Computed values

PBE+D3(BJ) run on SrCa2F6 in I4/mmm, (100) surface plane, 3.9 Å thick film finished: ionization potential = 7.18 eV
HSE06 run on wurtzite ZnO, (10-10) surface plane, 11.4 Å thick film finished: ionization potential = 6.94 eV [measured: ionisation energy 7.82 eV ((10-10) face)]
PBE run on gamma-CuCl, (110) surface plane, 16.8 Å thick film (remark: doubtful: the cells may differ in a second way, such as a distortion that only some of them made, so their differences needn't come from the stated change) finished: ionization potential = 4.80 eV
PBE run on In2BAs3 in P3m1, (11-20) surface plane, 6.1 Å thick film finished: ionization potential = 4.56 eV